Simulation summary

β-strontium cyanamide, at 2 GPa
functional: DFT-PBEsol
remark: without LO-TO splitting
highest Γ-point phonon frequency: 2064 cm-1

V2CSe2 (space group R-3m)
functional: rVV10
remark: without LO-TO splitting
highest Γ-point phonon frequency: 577 cm-1

Rb2PbF2Cl2 (space group I4/mmm), on the lattice of Cs2PbF2Cl2
functional: DFT-r2SCAN
remark: without LO-TO splitting
highest Γ-point phonon frequency: 184 cm-1

LiRbNa2S2 (space group P4mm)
functional: WC
remark: without LO-TO splitting
highest Γ-point phonon frequency: 327 cm-1

alpha-iron disilicide, -1% uniaxial strain along [001]
functional: HSEsol
remark: without LO-TO splitting
highest Γ-point phonon frequency: 609 cm-1

CsKSeS (space group P3m1)
functional: MACE-MPA-0 (machine-learned potential)
remark: without LO-TO splitting
highest Γ-point phonon frequency: 357 cm-1

delafossite LaCuO2 (space group R-3m), -2.4% biaxial strain in the (0001) plane
functional: PBEsol+U
remark: without LO-TO splitting
highest Γ-point phonon frequency: 641 cm-1
experiment: unstrained LaCuO2 (3-layer polytype, R-3m): highest zone-centre phonon = 652 cm⁻¹ (powder, Raman)

D022 niobium trialuminide, -1.5% uniaxial strain along [100], other dimensions held
functional: DFT-HSE06
remark: without LO-TO splitting
highest Γ-point phonon frequency: 376 cm-1

GeClBr (space group C2/m), at 4 GPa
functional: r2SCAN+rVV10
remark: without LO-TO splitting
highest Γ-point phonon frequency: 255 cm-1

CaCdNH (space group P63mc)
functional: DFT-PBEsol
remark: without LO-TO splitting
highest Γ-point phonon frequency: 1422 cm-1

calcium orthogermanate (Ca2GeO4) (space group Ama2)
functional: DFT-PBEsol
remark: without LO-TO splitting
highest Γ-point phonon frequency: 728 cm-1

Sn5S2Se2Te (space group R3m), -1.2% biaxial strain in the (10-10) plane
functional: PET-OMat-S (machine-learned potential)
remark: without LO-TO splitting
highest Γ-point phonon frequency: 217 cm-1